Calculated properties

compound  symmetry  system  theory  remark  result  experiment
alpha-BeO  -  -1% biaxial strain parallel to (10-10)  GGA-PBEsol  -  atomic volume 6.8 Å³/atom  unstrained BeO (P63mc): volume = 6.90 Å³/atom (diffraction)
hexagonal CuLuSi  #194  -  GGA-PBEsol  -  atomic volume 16.9 Å³/atom  volume = 17.33 Å³/atom (diffraction)
SnVS3Se  P3m1  on the lattice of SnTaS3Se  rVV10  -  density of states within about 0.2 eV of the Fermi energy 0.586 states/eV per atom; spin polarization ratio near the Fermi energy 77.37 %; maximum local spin moment 1.208 μB  -
BiGaF6  R-3  +1% biaxial strain in the (11-20) plane  HSE  -  calculated Eg (direct) 6.692 eV; ΔE vs. the undeformed cell 0.424 meV atom⁻¹; mean in-plane stress (negative in compression) 0.439 GPa  -
trigonal ZrTaC  #157  in the TaNbC lattice  GGA-PBEsol  -  density of states within about 0.2 eV of the Fermi energy 0.618 states/eV per atom  -
tetragonal PtBa₂H₄  #139  in the Sr₂PtH₄ lattice  B3PW91  -  calculated Eg (direct) 3.068 eV  -
InGaSb2  R3m  -  SevenNet-l3i5 (machine-learned potential)  -  softest optical mode frequency at q = 0 (negative if unstable) 25.77 1/cm  -
cubic GaSc₂Mg  #225  -  HSE  -  density of states within about 0.2 eV of the Fermi energy 0.452 states/eV per atom; mean Fermi velocity ⟨vF⟩ 4.370 10⁵ m/s  -
hexagonal InTa₄GeN₂  #187  in the V₄InGeN₂ lattice  HISS  -  density of states within about 0.2 eV of the Fermi energy 0.297 states/eV per atom  -
tetragonal In₂CoSc₃  #123  -2.4% biaxial strain parallel to (110)  PBEsol+SOC  -  magnetization M 0.06 μB per atom  -
tetragonal AlTi₂Sb₃  #115  -  MACE-MPA-0 (machine-learned potential)  -  atomic volume 20.5 Å³/atom  -
hexagonal VB₂  -  -  PBEsol+DMFT  -  largest long-lived d-shell local moment in the paramagnetic state 0.118 μB; largest instantaneous d-shell magnetic moment 1.761 μB; quasiparticle mass enhancement 1.189  -
tetragonal MgSrO₂  #129  -  r2SCAN+rVV10  -  effective mass of electrons 0.55 m_e  -
orthorhombic Pt₅Fe  #65  -  HSE  -  atomic volume 14.9 Å³/atom  -
cubic AlAu  #221  -  GGA-PBEsol  -  atomic volume 16.1 Å³/atom  -
hexagonal YBa  #194  -  r²SCAN  -  atomic volume 42.8 Å³/atom  -
corundum-type In2O3  R-3c  -1.5% biaxial strain in the (11-20) plane  GGA-PBEsol  -  ΔE vs. the undeformed cell 4.370 meV atom⁻¹; mean in-plane stress (negative in compression) -3.712 GPa  -
monoclinic Al₃In₃P₅As  #8  in the In₃Al₃P₅Sb lattice  HSE  without LO-TO splitting  highest phonon wavenumber at q = 0 (without LO–TO splitting) 418 1/cm  -
tetragonal Mg₂SiO₄  #122  at 1.5 gigapascals  r²SCAN  -  lattice constant a 6.905 Å; unit cell dimension c 6.343 Å; mass per unit volume 3.090 g/cm³; average nearest-neighbor distance ⟨dNN⟩ 1.730 Å; shortest center-to-vertex distance in the O coordination polyhedron 1.633 Å; distance from O to its farthest first-shell neighbor 1.633 Å  Mg2SiO4 (forsterite, Pnma) at ambient pressure: density = 3.2 g/cm³
FeCo2Pd  P4mm  -  GGA-PBEsol  -  density of states within about 0.2 eV of the Fermi energy 0.812 states/eV per atom; mean Fermi velocity ⟨vF⟩ 3.581 10⁵ m/s; spin polarization ratio near the Fermi energy -58.09 %; Voigt–Reuss–Hill shear modulus 93.71 GPa; Hill Young's modulus EH 245.8 GPa; C11 382.7 GPa  -
Ga2AlP2As  Imm2  -  r²SCAN  -  mh* (harmonic average over directions) 0.244 m_e  -
tetragonal AlTiC₂  #123  -  r²SCAN  -  density of states within about 0.2 eV of the Fermi energy 0.516 states/eV per atom; mean Fermi velocity ⟨vF⟩ 4.456 10⁵ m/s  -
NbRuZn  P63/mmc  -  HSE  -  calculated E_gap 0.00 eV  -
chalcopyrite MgSiAs₂  -  -  TPSS  -  ΔHf -0.34 eV atom⁻¹  -